First-principles data

| Formula | Space group | Method | Volume [Å³/atom] | experiment |
|---|---|---|---|---|
| Zr30In4BCBi18 | Pmc21 | r2SCAN | 22.6 | - |
| Mg2Ge3O8 | P4_332 | r2SCAN | 10.8 | - |
| TiScCN | P4/nmm | r2SCAN | 10.8 | - |
| aluminum tantalate (AlTaO4) | I4_1md | HSE06 | 10.3 | AlTaO4 (C2/m): volume = 11.73 Å³/atom (diffraction) |
| CuTb8Ag8Rb15Cl48 | Fmm2 | PBEsol | 29.2 | - |
| Cu7Si2 | Cmcm | r2SCAN | 11.6 | - |
| HfCuNaSe3 | Pnma | r2SCAN | 22.3 | volume = 22.00 Å³/atom (diffraction) |
| InNb2Ta7S2 | P4/mmm | r2SCAN | 19.4 | - |
| Al2Si34C35O | Amm2 | HSEsol | 10.2 | - |
| Hf6C2N5 | R-3m | r2SCAN | 12.2 | - |
| NiFeTi2O6 | P-1 | r2SCAN+U | 10.4 | - |
| Mo2V5O19 | Pm | r2SCAN+U | 15.2 | - |